{"formula": "double perovskite LiLa2RuO6", "case": "ε_biax = -1.5% in the (010) plane", "xc": "GGA-PBE", "lattice parameter a [Å]": 5.480, "lattice parameter b [Å]": 5.900, "c lattice constant [Å]": 9.481, "ρ [g/cm^3]": 6.386, "⟨dNN⟩ [Å]": 2.065, "shortest Ru–neighbor distance in the first coordination shell [Å]": 1.961, "measured": "LiLa2RuO6 (P21/c): a = 5.556, b = 5.598 Å (powder, 300 K, neutron diffraction, on the paper's own axes)"}
{"formula": "ordered PbGe2.5Si2.5", "sg": "P3m1", "case": "ε_biax = +1.6% in the (0001) plane", "xc": "r²SCAN", "lattice parameter a [Å]": 4.153, "c lattice constant [Å]": 19.97, "ρ [g/cm^3]": 5.110, "⟨dNN⟩ [Å]": 2.438, "shortest Si–neighbor distance in the first coordination shell [Å]": 2.395, "first-shell Si bond distance (max.) [Å]": 2.601}
{"formula": "Li2HfWO6", "sg": "R3", "case": "[0001] axis strained uniaxially by -3%", "xc": "GGA-PBE", "lattice parameter a [Å]": 5.256, "c lattice constant [Å]": 13.52, "ρ [g/cm^3]": 7.271, "⟨dNN⟩ [Å]": 1.962, "shortest Li–neighbor distance in the first coordination shell [Å]": 2.013, "first-shell Li bond distance (max.) [Å]": 2.258}
{"formula": "MoRu", "sg": "P-6m2", "case": "pressurized to 7.5 GPa", "xc": "r²SCAN", "lattice parameter a [Å]": 2.730, "c lattice constant [Å]": 4.393, "ρ [g/cm^3]": 11.54, "⟨dNN⟩ [Å]": 2.703, "shortest Ru–neighbor distance in the first coordination shell [Å]": 2.703, "first-shell Ru bond distance (max.) [Å]": 2.730}
{"formula": "CdSnP2", "sg": "P3m1", "case": "[11-20] axis strained uniaxially by +1.5%", "xc": "GGA-PBEsol", "lattice parameter a [Å]": 4.138, "c lattice constant [Å]": 6.783, "ρ [g/cm^3]": 4.782, "⟨dNN⟩ [Å]": 2.502, "shortest Cd–neighbor distance in the first coordination shell [Å]": 2.487, "first-shell Cd bond distance (max.) [Å]": 2.634, "measured": "unstrained CdSnP2 (chalcopyrite, I-42d): density = 4.85 g/cm³ (298 K, X-ray)"}
{"formula": "kochkarite (PbBi4Te7)", "case": "ε_biax = -0.75% in the (0001) plane", "xc": "PBE+D3(BJ)", "lattice parameter a [Å]": 4.376, "c lattice constant [Å]": 24.01, "ρ [g/cm^3]": 8.075, "⟨dNN⟩ [Å]": 3.110, "shortest Bi–neighbor distance in the first coordination shell [Å]": 3.059, "first-shell Bi bond distance (max.) [Å]": 3.237, "measured": "unstrained PbBi4Te7 (kochkarite, P-3m1): density = 7.89 g/cm³ (calculated from X-ray cell); unstrained PbBi4Te7 (P-3m1): a = 4.409, c = 24 Å"}
{"formula": "PdPtGeSi", "sg": "Pm", "case": "pressurized to 2.5 GPa", "xc": "GGA-PBE", "lattice parameter a [Å]": 5.686, "lattice parameter b [Å]": 3.600, "c lattice constant [Å]": 6.152, "ρ [g/cm^3]": 10.61, "⟨dNN⟩ [Å]": 2.460, "shortest Pt–neighbor distance in the first coordination shell [Å]": 2.424}
{"formula": "AgCu2Ge", "sg": "Pm", "case": "[010] axis strained uniaxially by -1.5%", "xc": "r²SCAN", "lattice parameter a [Å]": 4.704, "lattice parameter b [Å]": 4.173, "c lattice constant [Å]": 5.805, "ρ [g/cm^3]": 8.969, "⟨dNN⟩ [Å]": 2.556, "shortest Ge–neighbor distance in the first coordination shell [Å]": 2.481}
{"formula": "Ru2NiAl3", "sg": "Cmmm", "case": "-1.5% biaxial strain in the (001) plane", "xc": "GGA-PBEsol", "lattice parameter a [Å]": 4.038, "lattice parameter b [Å]": 12.15, "c lattice constant [Å]": 3.053, "ρ [g/cm^3]": 7.578, "⟨dNN⟩ [Å]": 2.506, "shortest Ru–neighbor distance in the first coordination shell [Å]": 2.479}
{"formula": "Ga5P2Bi3", "sg": "Imm2", "xc": "GGA-PBE", "lattice parameter a [Å]": 4.263, "lattice parameter b [Å]": 21.64, "c lattice constant [Å]": 6.027, "ρ [g/cm^3]": 6.198, "⟨dNN⟩ [Å]": 2.536, "shortest Bi–neighbor distance in the first coordination shell [Å]": 2.724}
{"formula": "VNbO4", "sg": "P-421m", "xc": "GGA-PBEsol", "lattice parameter a [Å]": 4.678, "c lattice constant [Å]": 5.896, "ρ [g/cm^3]": 5.349, "⟨dNN⟩ [Å]": 1.964, "shortest Nb–neighbor distance in the first coordination shell [Å]": 1.955, "first-shell Nb bond distance (max.) [Å]": 2.037}
{"formula": "YSc4N5", "sg": "R-3m", "xc": "GGA-PBEsol", "lattice parameter a [Å]": 3.219, "c lattice constant [Å]": 39.42, "ρ [g/cm^3]": 4.771, "⟨dNN⟩ [Å]": 2.267, "shortest Y–neighbor distance in the first coordination shell [Å]": 2.355, "first-shell Y bond distance (max.) [Å]": 2.355}